GGA-PBE predicts that the (100) surface of rutile MoO2 (P42/mnm) (9.3 Å film) has a workfunction of 4.71 eV. In the lab, MoO2 (P21/c) shows a work function of 5.9 eV (photoemission spectroscopy).

MS2 gives a (001)-oriented surface of GeSb (germanium antimonide) (Fm-3m) (thickness t = 11.4 Å) a workfunction of 4.68 eV.

rVV10 gives the (110) surface of rock-salt AlAs (Fm-3m) (13.0 Å film) a workfunction of 4.81 eV.

GGA-PBE predicts that a (001)-oriented surface of RuPd2NiGe2 (P-4m2) (thickness t = 6.5 Å) has a workfunction of 4.65 eV.

GGA-PBEsol predicts that a (11-20)-oriented surface of NiCuSb2 (P-3m1) (thickness t = 6.1 Å) has a workfunction of 4.68 eV.

r²SCAN predicts that a (010) slab of WZrSi2 (around 10 Å in thickness, indices relative to the ordered structure's axes, outermost Zr exchanged for V) (remark: doubtful) has a workfunction of 4.31 eV.

WC gives a (311)-oriented surface of fcc aluminium (thickness t = 10.9 Å) a workfunction of 4.30 eV. Experimentally, Al (Fm-3m) has a work function of 4.2 eV (approximate).

LDA predicts that a (010)-oriented surface of orthorhombic platinum monosilicide (thickness t = 5.5 Å) has a workfunction of 4.97 eV. As measured, PtSi (Pnma) has a work function of 5.4 eV (approximate mid-value of reported values).

GGA-PBE gives a (10-10)-oriented surface of Ta2VC3 (P-3m1) (thickness t = 5.4 Å) a workfunction of 4.20 eV.

vdW-DF-C09 gives a (10-10)-oriented surface of HfN (hafnium(III) nitride) (P63/mmc) (thickness t = 10.8 Å) a workfunction of 3.25 eV. In the lab, HfN (Fm-3m) shows a work function of 3.7 eV.

WC gives the (010) surface of Ba2Sn (Pnma) (8.3 Å film) a workfunction of 2.54 eV.

revPBE gives a (10-11)-oriented surface of trigonal tellurium (thickness t = 8.5 Å) a workfunction of 4.52 eV. Measurements on Te (A8, P3121) find a work function of 4.76 eV (photoelectric).

GGA-PBEsol gives a (11-20) slab of Zr (zirconium) (~8 Å thick, outermost Zr replaced by Sc) a workfunction of 3.07 eV.

rev-vdW-DF2 gives a 2D slab of graphite (carbon) (P63/mmc) (thickness 1 layer) (remark: doubtful) a workfunction of 4.40 eV. In experiments on C (graphene monolayer, P63/mmc), the work function is 4.65 eV (monolayer, ultraviolet photoemission spectroscopy).

GGA-PBEsol gives a (010)-oriented surface of Ti2HfCN2 (Imm2) (thickness t = 8.7 Å) a workfunction of 3.07 eV.

GGA-PBEsol predicts that a (110) slab of CaLaCd2 (ca. 11 Å thick) has a workfunction of 3.23 eV.

LDA predicts that a sheet of Hf3TaSe8 (C2/m) (1 layer) has a workfunction of 5.36 eV.

GGA-PBE gives a (10-10)-oriented surface of WCu5 (P6322) (thickness t = 11.6 Å) a workfunction of 4.17 eV.

GGA-PBE predicts that a (11-20)-oriented surface of AlB2-type scandium diboride (P6/mmm) (thickness t = 7.8 Å) has a workfunction of 3.71 eV. Experimentally, it has a work function of 5 eV (single crystal, (11-20) face, synchrotron X-ray photoemission).

GGA-PBE gives a (100) slab of TiIrSi2 (slab thickness of about 8 Å, surface indexed in the ordered cell) a workfunction of 4.68 eV.

GGA-PBE gives the (001) surface of C54 TiSi2 (Fddd) (8.6 Å film) a workfunction of 3.68 eV. Measurements on TiSi2 (Fddd) find a work function of 3.95 eV.

GGA-PBE gives a (0001)-oriented surface of hcp zinc metal (thickness t = 16.8 Å) a workfunction of 4.20 eV. As measured, it has a work function of 4.4 eV (single crystal, (0001) face, photoemission).

LDA predicts that a (110)-oriented surface of Co2PdNi2 (I4mm) (thickness t = 5.3 Å) has a workfunction of 5.21 eV.

LDA predicts that a (110)-oriented surface of Li2AgPb (F-43m) (thickness t = 9.4 Å) has a workfunction of 4.23 eV.